Zr2TaMoC4 in R3m, (11-20) surface, 4.8 Å film
functional: HISS
electronic density of states near the Fermi level (within about 0.2 eV): 0.195 states/eV per atom

Pt4Sn in Imma, no. 74
functional: DFT (LDA)
electronic density of states near the Fermi level (within about 0.2 eV): 0.625 states/eV per atom

La3CoAl3Si2 in P-62m, no. 189
functional: SCAN+rVV10
electronic density of states near the Fermi level (within about 0.2 eV): 0.351 states/eV per atom

V5Cr4Zn in P4/mmm, no. 123
functional: DFT (LDA)
electronic density of states near the Fermi level (within about 0.2 eV): 0.884 states/eV per atom

Ta3W2C5(010) surface in Immm, no. 71, thickness t = 6.6 Å
functional: hybrid DFT (HSE06)
electronic density of states near the Fermi level (within about 0.2 eV): 0.363 states/eV per atom

Ta3NbMo2 in P4/mmm, (110) surface, 4.5 Å film
functional: SG4
electronic density of states near the Fermi level (within about 0.2 eV): 1.302 states/eV per atom

WAg(001) surface in Cmme, no. 67, thickness t = 9.3 Å
functional: HSEsol
electronic density of states near the Fermi level (within about 0.2 eV): 0.470 states/eV per atom

SrAg4Ge2 in Cmmm
functional: hybrid DFT (HSE06)
electronic density of states near the Fermi level (within about 0.2 eV): 0.293 states/eV per atom

Ca3ZnAl3Ge2(10-10) surface in P-62m, no. 189, thickness t = 12.1 Å
functional: DFT (PBEsol)
electronic density of states near the Fermi level (within about 0.2 eV): 0.297 states/eV per atom

RuGeSi(100) surface in P4/nmm, no. 129, thickness t = 10.2 Å
functional: DFT (r2SCAN)
electronic density of states near the Fermi level (within about 0.2 eV): 0.330 states/eV per atom

MgTmSn in I4/mmm, no. 139
functional: DFT (PBEsol)
electronic density of states near the Fermi level (within about 0.2 eV): 3.758 states/eV per atom
spin polarisation in the vicinity of the Fermi level: -86.14 %
largest local magnetic moment (spin contribution): 1.366 μB
measured: ordered moment = 6.73 μB (for Tm, 2 K, neutron powder diffraction)

MgPtAgGa(110) surface in F-43m, no. 216, thickness t = 6.7 Å
functional: DFT (r2SCAN)
remark: doubtful
electronic density of states near the Fermi level (within about 0.2 eV): 0.324 states/eV per atom

MgScZr2, thin film exposing the (110) face, thickness ≈ 9 Å, Li substituted for the outermost Mg
functional: DFT (PBEsol)
electronic density of states near the Fermi level (within about 0.2 eV): 1.470 states/eV per atom

CoNiAs in F-43m, (110) surface, 5.7 Å film
functional: vdW-DF3-opt1
electronic density of states near the Fermi level (within about 0.2 eV): 0.646 states/eV per atom

Sc3Ru3Ge2Si in P-62m, no. 189
functional: r2SCAN+SOC
electronic density of states near the Fermi level (within about 0.2 eV): 0.246 states/eV per atom

PtPb2(100) surface in I4/mcm, no. 140, thickness t = 13.9 Å
functional: DFT (PBEsol)
electronic density of states near the Fermi level (within about 0.2 eV): 0.515 states/eV per atom